Simulation summary

crystal	symmetry	system	theory	result	experiment
2-manganese tetraphosphide	#2	-	PBEsol	lattice parameter a 5.069 Å; lattice parameter b 5.781 Å; cell length c 5.815 Å; ρ 4.168 g cm⁻³; average nearest-neighbor distance 2.202 Å; shortest interatomic distance 2.183 Å	a = 5.861, b = 5.104, c = 5.836 Å (diffraction, on the paper's own axes), density = 4.065 g/cm³ (triclinic 2-layer (2L), 298 K, X-ray density)
indium gallium aluminum phosphide InGaAlP3	#156	Si_Al center (site 1 of 2), 1 in every 6 substituted	PBEsol	lattice parameter a 3.957 Å; cell length c 19.31 Å; average of the 4 shortest interatomic distances from the doping site 2.314 Å; per-atom volume change ΔV/V0 -0.327 %	-
AlBN2	#8	-	PBE+D3(BJ)	lattice parameter a 9.362 Å; lattice parameter b 2.809 Å; cell length c 8.103 Å	-
Ga3AlAs4	I222	under +0.5% of biaxial strain in the (100) plane	PBEsol	lattice parameter a 5.665 Å; lattice parameter b 5.717 Å; cell length c 11.44 Å	-
Ru2NiAl3	Cmmm	Fe substituting for Ru, 12.5% Fe	PBEsol	lattice parameter a 4.087 Å; lattice parameter b 12.29 Å; cell length c 3.007 Å; average of the 14 shortest interatomic distances from the doping site 2.690 Å; per-atom volume change ΔV/V0 -1.096 %	-
Sc2GaN3	Immm	-	PBEsol	lattice parameter a 3.107 Å; lattice parameter b 4.460 Å; cell length c 9.210 Å; ρ 5.248 g cm⁻³; average nearest-neighbor distance 2.167 Å; avg. distance from Ga to its 6 NNs 2.180 Å	-
In2NSb	#160	-	PBEsol	lattice parameter a 3.883 Å; cell length c 21.62 Å; ρ 6.448 g cm⁻³; average nearest-neighbor distance 2.344 Å; shortest interatomic distance 2.155 Å	-
BiSb	P21/m	Pb substituting for Bi, 12.5% Pb	PBE	lattice parameter a 4.885 Å; lattice parameter b 4.448 Å; cell length c 6.355 Å; average of the 6 shortest interatomic distances from the doping site 3.268 Å; per-atom volume change ΔV/V0 -0.916 %	-
ordered In0.5Al0.5P	#156	-	PBE	lattice parameter a 4.038 Å; cell length c 6.654 Å; ρ 3.600 g cm⁻³; average nearest-neighbor distance 2.432 Å; avg. distance from In to its 4 NNs 2.539 Å	-
ordered AlSe0.75S0.25	#156	Zn_Al center (site 2 of 4), 1 in every 16 substituted	PBE+D3(BJ)	lattice parameter a 3.709 Å; cell length c 15.82 Å; average of the 4 shortest interatomic distances from the doping site 2.412 Å; per-atom volume change ΔV/V0 -1.258 %	-
Ta3SbO10	#6	-	PBEsol	lattice parameter a 5.287 Å; lattice parameter b 3.537 Å; cell length c 12.42 Å	-
YScAl4N6	Cm	-	r²SCAN	lattice parameter a 5.697 Å; lattice parameter b 9.965 Å; cell length c 5.064 Å	-
ordered Sc0.6Al0.4N	#139	-	r²SCAN	lattice parameter a 3.087 Å; cell length c 21.61 Å; ρ 4.174 g cm⁻³; average nearest-neighbor distance 2.107 Å; avg. distance from Al to its 6 NNs 2.157 Å	-
ZnSe	-	(10-10) film, about 10 Å thick	PBE	lattice parameter a 4.043 Å; lattice parameter b 6.640 Å; average nearest-neighbor distance 2.426 Å; geometric thickness (center to center of the outermost atoms) 8.591 Å	-
alpha-mercurous molybdate	-	-	r²SCAN+rVV10	lattice parameter a 8.716 Å; lattice parameter b 11.58 Å; cell length c 4.896 Å; ρ 8.276 g cm⁻³; average nearest-neighbor distance 1.913 Å; conventional-cell β 114.3 °	-
orthorhombic barium iodide	-	-	PBE	lattice parameter a 8.990 Å; lattice parameter b 5.443 Å; cell length c 10.87 Å; ρ 4.885 g cm⁻³; average nearest-neighbor distance 3.552 Å; shortest interatomic distance 3.534 Å	a = 8.922, b = 5.304, c = 10.695 Å (diffraction, on the paper's own axes), density = 5.236 g/cm³ (orthorhombic)
orthorhombic TiNiSi	-	Sn_Si center, 1 in every 8 substituted	PBEsol	lattice parameter a 6.149 Å; lattice parameter b 3.679 Å; cell length c 7.007 Å; average of the 9 shortest interatomic distances from the doping site 2.603 Å; per-atom volume change ΔV/V0 3.228 %	-
Au (gold)	#139	Li_Au center, biaxial ε∥ = +1.6% on (001), doping level 1/27	PBEsol	lattice parameter a 2.931 Å; cell length c 3.933 Å; average of the 12 shortest interatomic distances from the doping site 2.846 Å; per-atom volume change ΔV/V0 -0.698 %	-
CoAgAl2 intermetallic	-	slab model of the (110) surface, with a thickness of about 8 Å, orientation given in the ordered crystal's own axes	PBEsol	lattice parameter a 4.037 Å; lattice parameter b 6.684 Å; average nearest-neighbor distance 2.490 Å; geometric thickness (center to center of the outermost atoms) 6.204 Å	-
SiGe2	#156	-	PBEsol	lattice parameter a 3.960 Å; cell length c 19.39 Å	-
YPbPS	P4/mmm	-	PBEsol	lattice parameter a 4.056 Å; cell length c 5.758 Å; ρ 6.298 g cm⁻³; average nearest-neighbor distance 2.868 Å; shortest interatomic distance 2.868 Å	-
ordered InTe0.5Se0.25S0.25	#156	Bi_Te center (site 2 of 2), 25% Bi doping, -3% biaxial strain in the (0001) plane	PBE+D3(BJ)	lattice parameter a 4.024 Å; cell length c 17.47 Å; average of the 3 shortest interatomic distances from the doping site 3.008 Å; per-atom volume change ΔV/V0 1.014 %	-
ZrGe3Si2N8	#166	Se_N center (next to 1 Si), 1 in every 16 substituted	PBEsol	lattice parameter a 6.027 Å; cell length c 14.44 Å; ⟨dNN⟩ at the dopant site 2.209 Å; per-atom volume change ΔV/V0 6.402 %	-
ordered AlAs0.5P0.5	#115	-	PBE	lattice parameter a 3.971 Å; cell length c 5.619 Å	-
Ta4Zn5	I4/mmm	Ag substituting for Zn (12-fold site), 20% Ag	PBE	lattice parameter a 9.389 Å; cell length c 3.422 Å; average of the 12 shortest interatomic distances from the doping site 2.951 Å; per-atom volume change ΔV/V0 2.192 %	-
Sb2S3 (antimony trisulfide)	#12	-	PBE+D3(BJ)	lattice parameter a 14.02 Å; lattice parameter b 3.796 Å; cell length c 9.000 Å; ρ 4.735 g cm⁻³; average nearest-neighbor distance 2.514 Å; conventional-cell β 95.62 °	Sb2S3 (orthorhombic, Pnma): density = 4.6 g/cm³
ordered In0.5Ga0.25Al0.25P	#156	-	PBEsol	lattice parameter a 3.994 Å; cell length c 13.17 Å	-
Ga6PAs3Sb2	#8	-	PBEsol	lattice parameter a 5.556 Å; lattice parameter b 5.326 Å; cell length c 16.43 Å; conventional-cell β 90.13 °	-
TiAl2	Cmmm	-	PBE	lattice parameter a 3.933 Å; lattice parameter b 12.15 Å; cell length c 4.006 Å; ρ 3.534 g cm⁻³; average nearest-neighbor distance 2.731 Å; shortest interatomic distance 2.717 Å	a = 3.959, b = 12.094, c = 4.032 Å (diffraction, on the paper's own axes); TiAl2 (I41/amd): density = 3.512 g/cm³ (X-ray density)
ordered Ta0.5Nb0.5C	#123	N_C center (next to 4 Nb and 2 Ta), 1 in every 16 substituted	PBEsol	lattice parameter a 3.141 Å; cell length c 4.442 Å; average of the 6 shortest interatomic distances from the doping site 2.277 Å; per-atom volume change ΔV/V0 -0.208 %	-
CoNiGeSi3	R3m	-	PBE	lattice parameter a 3.862 Å; cell length c 19.01 Å; ρ 5.569 g cm⁻³; average nearest-neighbor distance 2.337 Å; shortest interatomic distance 2.298 Å	-
hafnium molybdenum nitride HfMoN2	#187	-	PBEsol	lattice parameter a 2.928 Å; cell length c 5.766 Å; ρ 11.73 g cm⁻³; average nearest-neighbor distance 2.189 Å; shortest interatomic distance 2.156 Å	-